First-principles data

* LaCuOS [P4/nmm], -1.5% uniaxial strain along [110]: DFT-r2SCAN theoretical minimum direct band gap 1.937 eV; vs experimental value: unstrained LaCuOS (P4/nmm): band gap = 3.1 eV
* GeSiO4 [P21/c]: PBE+D3 theoretical minimum direct band gap 2.977 eV
* HfSnO4 [Cmmm]: DFT-PBE theoretical minimum direct band gap 2.150 eV
* Cd4PTe2Br [Pmm2], +0.8% uniaxial strain along [100]: HSE03 theoretical minimum direct band gap 0.913 eV
* silicon(IV) oxide [Pna21], [001] axis strained uniaxially by -0.8%: HSE06@PBE theoretical minimum direct band gap 7.606 eV; vs experimental value: unstrained SiO2 (P42/mnm): optical gap = 8.75 eV (single crystal, 290 K, optical absorption threshold)
* Hf2ZrSiO8 [Amm2]: r2SCANh theoretical minimum direct band gap 5.040 eV
* Al4C2TeSe [R3m]: r2SCAN+D3(BJ) (remark: doubtful: the gap is so narrow that the bands may be crossed or inverted) theoretical minimum direct band gap 0.825 eV
* W4Se7Te [P3m1], (0001) plane strained biaxially by -2.4%: HSE06@PBE theoretical minimum direct band gap 1.650 eV
* Ga2AlAs2Sb [P3m1]: PBE0+D3(BJ)-ATM theoretical minimum direct band gap 1.286 eV
* wurtzite gallium(III) antimonide, [1-100]–[11-20] shear strain: +3.38%: DFT (LDA) (remark: doubtful: the gap is so narrow that the bands may be crossed or inverted) theoretical minimum direct band gap 0.060 eV; vs experimental value: GaSb (P63mc): band gap = 0.84 eV (nanostructure, monochromated valence EELS onset)
* InAlN2 [P3m1]: r2SCANh theoretical minimum direct band gap 1.280 eV; vs experimental value: Al0.5In0.5N (alloy, wurtzite, P63mc): optical gap = 2.56 eV (film, sputtered on sapphire, degenerate n-type 10^20-10^21 cm-3, Burstein-Moss shifted)
* MgZn2O3 [Imm2]: DFT-PBE theoretical minimum direct band gap 1.506 eV; vs experimental value: MgZn2O3 (alloy, P63mc): band gap = 3.99 eV (film, optical transmission)